When I2Br (C2) (-0.5% uniaxial strain along [100]) is calculated with r²SCAN+D3(BJ), the volume is 40.4 Å³/atom.
We ran GGA-PBEsol on Cu2Ni9Fe (P4/mmm, no. 123) and found that its volume is 10.6 Å³/atom.
We ran r²SCAN on Al4PtRh3 (R-3m, no. 166) and found that its volume is 13.5 Å³/atom.
When AlHfMg2 (P4/mmm, no. 123) is calculated with r²SCAN, the volume is 19.5 Å³/atom.
We ran r²SCAN on AlBiSe (Cmc21) and found that its volume is 29.7 Å³/atom.
We ran PBEsol+D3 on K2GeCl6 (I4/m) (remark: doubtful) and found that its volume is 25.0 Å³/atom.
We ran r²SCAN on Pd6TiY (Pmm2, no. 25) and found that its volume is 16.1 Å³/atom.
When NiAs-type VS (P6_3/mmc, no. 194) (at 2.5 GPa) is calculated with AM05, the volume is 12.5 Å³/atom. In the lab, VS (P63/mmc) at ambient pressure shows a volume of 14.21 Å³/atom (diffraction).
When Pb2S3 (P21/c) (at 1 GPa) is calculated with PET-OMat-S (machine-learned potential), the volume is 25.9 Å³/atom.
We ran GGA-PBEsol on HfSn2O6 (P-31m) and found that its volume is 12.1 Å³/atom.
When AlGa2In4P7 (R3m, no. 160) (uniaxial strain ∥ [1-100]: +0.5%) is calculated with GFN1-xTB (tight binding), the volume is 24.3 Å³/atom.
We ran PET-OMAD-S (machine-learned potential) on BaSb7O9 (P4/mmm, no. 123) and found that its volume is 16.3 Å³/atom.
We ran r²SCAN on CaH2 (Fm-3m, no. 225) and found that its volume is 13.3 Å³/atom. Measurements on CaH2 (Pnma) find a volume of 11.98 Å³/atom (diffraction).
When Ga3In3P2As4 (P3m1, no. 156) is calculated with HSE, the volume is 25.0 Å³/atom.
When ordered Cu4Sn0.5Ge0.5 (P422, no. 89) (uniaxial strain ∥ [110]: -0.5%) is calculated with HSE, the volume is 14.5 Å³/atom.
When ZrSn3O (Pm-3m, no. 221) is calculated with r²SCAN+rVV10, the volume is 20.0 Å³/atom.
When AuNa2K3O2Te (P-4m2, no. 115) is calculated with TM, the volume is 26.4 Å³/atom.
When Sc2FeTl4Sn2 (I4/mmm) is calculated with r²SCAN (remark: doubtful), the volume is 24.4 Å³/atom.
When TlAg2LiSe2 (P-3m1, no. 164) is calculated with GAM, the volume is 26.5 Å³/atom.
We ran PET-OMat-S (machine-learned potential) on MoTi3Ge2 (P-3m1, no. 164) and found that its volume is 15.5 Å³/atom.
When Ag3Au8 (C2/m, no. 12) (under biaxial strain of -1.5% in the (001) plane) is calculated with vdW-DF-cx, the volume is 17.0 Å³/atom.
When AlGaP2Te4Se4 (P1) is calculated with r²SCAN, the volume is 30.6 Å³/atom.
We ran r²SCAN on MnGaSi (Pnma) and found that its volume is 12.0 Å³/atom.
We ran PET-OMat-S (machine-learned potential) on PdNb5TiTa (Immm, no. 71) and found that its volume is 17.7 Å³/atom.